Computed values

Compound & Symmetry & System & lab value & Theory & Remark & Cell volume per atom [Å³ per atom] \\
\hline
MgZrPd₂ & No. 194 & - & - & DFT-PBEsol & - & 17.5 \\
Ca₆SbP₅ & No. 157 & - & - & DFT-HSE06 & - & 25.6 \\
S₈O & No. 29 & at 4 gigapascals & S8O (Pca21) at ambient pressure: volume 23.66 Å³/atom (diffraction) & MACE-MPA-0+D3(BJ) (machine-learned potential) & - & 20.2 \\
Ta₆V₂Pd & No. 71 & uniaxial strain ∥ [010]: +1.5% & - & DFT-r2SCAN & - & 16.7 \\
SnGeSi4C4 & Cm & at 6 GPa & - & DFT-PBEsol & - & 12.6 \\
AgSbSe₂ & No. 166 & - & - & DFT-r2SCAN & - & 23.8 \\
Ta₂Sn₃Te₁₀ & No. 164 & under biaxial strain of +1% in the (0001) plane & - & r2SCAN+D3(BJ) & - & 30.9 \\
Sc₂MnCuSi₄ & No. 38 & under biaxial strain of +2.4% in the (001) plane & - & CHGNet 0.3.0 (machine-learned potential) & - & 15.1 \\
TaTiW4 & C2/m & -0.8% uniaxial strain along [010] & - & EAM (force field) & - & 16.3 \\
K₂ZrPoO₆ & No. 225 & - & - & DFT-r2SCAN & - & 14.0 \\
Ag2InAsS4 & Fmm2 & - & - & DFT-r2SCAN & - & 23.3 \\
AgTlRuF₆ & No. 216 & - & - & DFT-r2SCAN & - & 15.3 \\
KBaBi & No. 189 & - & - & AM05 & - & 42.0 \\
HfZrTiSe₆ & No. 149 & under biaxial strain of +1.5% in the (0001) plane & - & rev-vdW-DF2 & - & 24.3 \\
AuSbAs & P213 & at 1 GPa & - & PET-OMat-S (machine-learned potential) & - & 23.0 \\
1:2 ordered perovskite Ba₃MgTa₂O₉ & - & - & volume 13.65 Å³/atom (diffraction) & DFT-r2SCAN & - & 13.7 \\
Sr6AsP2At3 & C2/m & +2% uniaxial strain along [100] & - & DFT-r2SCAN & - & 36.9 \\
ordered Cd₀.₅Hg₀.₅Te & No. 123 & - & - & MACE-MPA-0 (machine-learned potential) & - & 29.4 \\
In₂ZnN & No. 63 & - & - & DFT-r2SCAN & - & 16.9 \\
In5BiSe4 & Immm & - & - & PET-OMat-S (machine-learned potential) & - & 27.4 \\
NbCoNiAl & No. 216 & under biaxial strain of -0.5% in the (001) plane & - & SevenNet-l3i5 (machine-learned potential) & - & 13.3 \\
Mg₂CdSnO₄ & No. 44 & - & - & DFT-PBEsol & - & 16.0 \\
ordered Ta₀.₅Nb₀.₅MnNi₂ & No. 123 & uniaxial strain ∥ [001]: -1% & - & DFT-PBEsol & - & 12.2 \\
Ba2LaRuO6 & R-3 & +0.8% uniaxial strain along [1-100] & unstrained Ba2LaRuO6 (P-1): volume 15.59 Å³/atom (diffraction) & DFT-r2SCAN & - & 15.7 \\
PNO₂Br₆ & No. 12 & - & - & DFT (LDA) & - & 22.5 \\
C15 TaCo2 & Fd-3m & - & volume 12.59 Å³/atom (diffraction) & DFT-r2SCAN & - & 12.8 \\
MgHg₂S₃ & No. 164 & - & - & SCAN+rVV10 & - & 19.8 \\
BeHg3S4 & P-43m & - & - & DFT-PBEsol & - & 22.1 \\
CrVZrN3 & P3m1 & +1.5% biaxial strain in the (0001) plane & - & DFT (LDA) & - & 9.4 \\
ordered Zn₀.₂Hg₀.₈S₀.₂Te₀.₈ & No. 44 & - & - & PET-OMAD-S (machine-learned potential) & - & 31.1 \\
YSb & P4/mmm & - & YSb (Fm-3m): volume 29.28 Å³/atom (diffraction) & DFT-PBEsol & doubtful & 26.3 \\
TaTi3C2Ge2 & Pmm2 & +1.6% uniaxial strain along [001] & - & LAK & - & 14.8 \\